DFT results

crystal, symmetry, case, theory, remark, result, experiment
In4Al2NSbAs4, Pm, +0.5% [100] uniaxial strain, r2SCAN, -, calculated band gap 0.0 eV, -
MgVAsO2F8, Cm, -, HSE06+D3(BJ), -, enthalpy of formation -2.5 eV atom⁻¹, -
TlIn4Br5, Immm, -, PBEsol, -, highest Gamma-point phonon wavenumber of the calculated cell 102.8 cm⁻¹, -
LuBiO4, C2/c, -, HSE06, -, calculated Eg^dir 2.341 eV, -
lithium thioantimonate (Li3SbS4), I-42m, -, r2SCAN, -, volume per atom 22 Å³/atom, -
K2NaNbSe4, I-42m, -, HISS, -, me* 0.84 mₑ, -
ScPdAg, P63/mmc, -, OFR2, -, calculated band gap 0.0 eV, -
α-cristobalite silicon dioxide, P43212, -, LDA, -, volume per atom 14 Å³/atom, "volume 14.11 Å³/atom (10 K, diffraction)"
Ca3Zn3Bi2SbH3, R3, -, PBEsol, -, volume per atom 20 Å³/atom, -
GaAl2NAs2, Cm, -, HSE12, -, DOS within ~0.4 eV of EF 0.048 states/eV per atom, -
rubidium hexachlorozirconate (Rb2ZrCl6), R-3, "+3.6% biaxial strain in (11-20), no Poisson relaxation", r²SCAN+D3(BJ)-ATM, "doubtful: a control may not isolate what it is meant to, or may not be quite as described", calculated band gap 4.0 eV, -
HfAuAl, F-43m, -, WC, -, volume per atom 20 Å³/atom, -